tetragonal CsPb2Br5: calculated and measured properties

Band gap. Calculations give 4.61 eV with PBE0, 3.44 eV with r²SCAN+D4, 4.06 eV with DD-r²SCANH with spin-orbit coupling, on the r²SCAN+rVV10 structure, 3.13 eV with RPBE, 4.14 eV with an optimally tuned hybrid with spin-orbit coupling, on the r²SCAN+rVV10 structure, 3.81 eV with HSEsol, 3.30 eV with revTPSS, 3.46 eV with r²SCAN, 2.86 eV with LDA, 3.87 eV with HSE06, 8.48 eV with LC-ωPBE, on the r²SCAN+rVV10 structure, 3.44 eV with r²SCAN+D3, 3.10 eV with BEEF-vdW and 3.66 eV with LAK, on the r²SCAN+rVV10 structure. Measurements give 3.26 eV (optical gap, tetragonal, powder, UV-visible absorption spectroscopy), 3.54 eV (optical gap, tetragonal layered, powder, solid-state electronic absorption) and 3.4 eV (optical gap, tetragonal layered, single crystal, UV-vis absorption).

Lattice constant a. Calculations give 8.476 Å with PBE+D3, 8.451 Å with MS2, 8.553 Å with HSE06, 8.46 Å with AM05, 8.919 Å with BLYP, 8.26 Å with LDA, 8.377 Å with GGA-PBEsol, 8.603 Å with GGA-PBE, 8.473 Å with r²SCAN+D3, 8.512 Å with r²SCAN0, 8.529 Å with r²SCAN, 8.545 Å with PBE0, 8.495 Å with revPBE+D3 and 8.491 Å with r²SCAN+D4. Experiment gives 8.48 Å (body-centered tetragonal, 300 K), 8.493 Å (layered tetragonal, single crystal, 300 K, single-crystal XRD) and 8.476 Å (powder XRD).

Highest zone-center phonon (calculated without LO-TO splitting). Calculations give 147 cm⁻¹ with r²SCAN+rVV10. Experiment gives 152 cm⁻¹ (body-centered tetragonal, single crystal, 80 K, polarized Raman).

Lattice constant c. Calculations give 15.96 Å with PBE0, 16.06 Å with GGA-PBE, 15.25 Å with GGA-PBEsol, 15.85 Å with revTPSS, 15.42 Å with SCAN, 14.54 Å with LDA, 15.22 Å with LAK, 15.26 Å with r²SCAN+D4, 15.56 Å with r²SCANh, 15.4 Å with r²SCAN-L, 16.95 Å with revPBE, 15.98 Å with HSE06, 17.05 Å with RPBE and 14.85 Å with rVV10. In the lab it is 15.179 Å (layered tetragonal, single crystal, 300 K, single-crystal XRD), 15.25 Å (body-centered tetragonal, 300 K) and 15.197 Å (powder XRD).

Bulk modulus. Calculations give 13.6 GPa with SCAN, Reuss's bound, as under hydrostatic pressure, 14.6 GPa with MS2, 6.89 GPa with BLYP, Reuss's bound, as under hydrostatic pressure, 13 GPa with r²SCAN+rVV10, Reuss's bound at 300 K, 12.8 GPa with HSEsol, Reuss's bound, as under hydrostatic pressure, 11.5 GPa with GGA-PBE, 21.7 GPa with LDA, 15.5 GPa with GGA-PBEsol, 8.94 GPa with PBEsol, Reuss's bound at 300 K, on the crystal relaxed again in that, 11.5 GPa with HSE06, 11.7 GPa with AM05, 14.6 GPa with r²SCAN, 14.1 GPa with r²SCAN0 and 11.9 GPa with PBE0. Measurements give 11.5 GPa (tetragonal layered, high-pressure diffraction).